According to PET-OMat-S (machine-learned potential), AuRhGeS4 in Imma has a cell volume per atom of 19 A^3/atom.
At the r2SCAN+rVV10 level, Ti$_{4}$C$_{2}$TeSe in P$\bar{6}$m2 shows a cell volume per atom of 14 A^3/atom.
At the PBEsol+D3 level, SiH$_{4}$ (monosilane) in C2/c (at 6 GPa) (remark: doubtful: it relaxed to a cell whose proportions differ from the given one's by over 8%) shows a cell volume per atom of 8 A^3/atom.
At the rigid-ion Morse (force field) level, NiTiO$_{3}$ (nickel(II) titanate) in R32 (-3% biaxial strain parallel to (0001)) (remark: not the ground state) shows a cell volume per atom of 10 A^3/atom. As measured, unstrained NiTiO3 (R-3) has a volume of 10.08 Å³/atom (diffraction).